First-principles data

Calculations on NiGeO3 [R32] with r2SCAN+rVV10 yield a volume per atom of 9.4 Å³ per atom. Calculations on the strontium manganese tungsten oxide Sr2MnWO6 [P2_1/c] (+1.6% biaxial strain in the (100) plane) with HSE06 hybrid DFT (remark: not the ground state) yield a net magnetic moment μ of 0.50 μB/atom. With DFT-LDA, we obtain for ordered ZnS0.2Te0.8 [I-4] a calculated Eg (direct) of 1.384 eV. With vdW-DF, we obtain for Cd3ZnS2Se2 [P3m1] a ΔHf of -0.76 eV per atom. Calculations on COTe [R3m] (-1% uniaxial strain along [11-20]) with vdW-DF-cx (remark: doubtful) yield an average electron effective mass of 1.15 mₑ. With DFT-LDA, we obtain for ZrMo3S2Te6 [P3m1] (on the lattice of TiMo3S2Te6) a calculated bandgap of 0.00 eV. With HSE06 hybrid DFT, we obtain for AgInGa5 intermetallic [P4/mmm] (+1.2% biaxial strain in the (110) plane) a density of states within about 0.2 eV of the Fermi energy of 0.256 states/eV per atom and a mean in-plane stress (negative in compression) of 0.433 GPa. With DFT (PBEsol), we obtain for Cu8Sn3 [C2/m] a crystal density of 9.186 g cm⁻³, a mean nearest-neighbour (NN) spacing of 2.647 Å, a cell parameter a of 8.464 Å, a unit cell dimension b of 3.772 Å, a lattice constant c of 10.05 Å and an angle between the a and c axes of the conventional cell of 103.0 degrees. With DFT-LDA, we obtain for C5H3Br2N [Fmm2] a volume per atom of 13.0 Å³ per atom. With DFT (PBEsol), we obtain for the vanadium telluride V5Te4 [I4/m] (+1.5% shear strain between [001] and [110]) a mean nearest-neighbour (NN) spacing of 2.622 Å, a min. Te–1NN distance of 2.729 Å and a distance from tellurium to the furthest atom in its first coordination sphere of 2.807 Å. With mBEEF, we obtain for Fe14CoCd intermetallic [Cmmm] a net magnetic moment μ of 2.44 μB/atom. With PET-OMat-S (machine-learned potential), we obtain for Ga5AlP4As2 [Cm] a ΔHf of -0.42 eV per atom. Calculations on Mn3Ir13 intermetallic [Amm2] with HSE06 hybrid DFT (remark: not the ground state; doubtful) yield a ΔHf of -0.12 eV per atom. Calculations on YbPt5 intermetallic [P6/mmm] with revTPSS yield a density of states within about 0.2 eV of the Fermi energy of 0.586 states/eV per atom. With r2SCAN meta-GGA, we obtain for the titanium chromium telluride Ti3CrTe6 [R-3] a K0 of 43 GPa. Calculations on TiMo4Co intermetallic [C2/m] with PET-OMat-S (machine-learned potential) yield a ΔHf of 0.04 eV per atom. Calculations on La2AsN [P4/mmm] (+2.4% uniaxial strain along [110], other dimensions held) with r2SCAN+D3(BJ) (remark: doubtful: the gap is so narrow that the bands may be crossed or inverted) yield a calculated Eg (direct) of 0.019 eV. With PET-OMat-S (machine-learned potential), we obtain for TaNbCr2Co2 intermetallic [Imm2] a volume per atom of 13.3 Å³ per atom. With DFT (PBEsol), we obtain for BaCuSbTe3 [P21/m] a volume per atom of 31.5 Å³ per atom. Calculations on Fe2AuNi4 intermetallic [Imm2] with DFT (PBEsol) yield a density of states within about 0.2 eV of the Fermi energy of 1.068 states/eV per atom, a spin polarization near the Fermi level of -68.60 % and a max. atomic spin moment ms of 2.707 μB. Calculations on Hf4MoGa [P4/mcc] with r2SCAN meta-GGA yield a volume per atom of 19.9 Å³ per atom. Calculations on the magnesium cadmium mercury selenide MgCdHg2Se4 [P3m1] (-3% biaxial strain in the (0001) plane, other dimensions held) with SOGGA yield a strain energy per atom of 19.92 meV per atom and a mean in-plane stress (negative in compression) of -3.952 GPa. Calculations on Ca2Ni3CuSnSi [P3m1] (on the lattice of Ca2Ni3CuSiGe) with r2SCAN meta-GGA yield a K0 of 91 GPa. Calculations on WMoGeSi3 [P4mm] (+2.25% biaxial strain in the (001) plane, other dimensions held) with r2SCAN meta-GGA yield a density of states within about 0.2 eV of the Fermi energy of 0.081 states/eV per atom, a strain energy per atom of 21.37 meV per atom and a mean in-plane stress (negative in compression) of 10.53 GPa. With r2SCAN meta-GGA, we obtain for Sn2Pb2SeTe3 [Cmmm] a volume per atom of 32.4 Å³ per atom. With r2SCAN+rVV10, we obtain for MoPt2Se5Te [Cm] (+0.75% uniaxial strain along [010]) a strain energy per atom of 0.446 meV per atom and a uniaxial tensile stress (negative in compression) of 0.889 GPa. Calculations on Ta5Mn4Co [P4/mmm] with r2SCAN meta-GGA (remark: doubtful: it includes the strain energy of another functional's geometry) yield a ΔHf of -0.13 eV per atom. Calculations on Al4BN4Sb [R3m] with r2SCAN meta-GGA yield a ΔHf of -0.93 eV per atom. Calculations on hafnium germanate [Cmmm] (-3.6% biaxial strain in the (100) plane) with WC yield a volume per atom of 10.5 Å³ per atom. In experiments on unstrained HfGeO4 (I41/a), the volume is 10.34 Å³/atom (diffraction). With r2SCAN+rVV10, we obtain for C32H22O2 [P2_1/c] (remark: doubtful) an average electron effective mass of 1.89 mₑ. Calculations on Ba2Sr2Se3Te [I4/mmm] (at 8 GPa) with DFT (PBEsol) yield an average electron effective mass of 0.30 mₑ. With r2SCAN meta-GGA, we obtain for La2NiO4 [I4/mmm] (+1.5% uniaxial strain along [001]) (remark: not the ground state) a strain averaged over the two transverse directions of -0.481 %.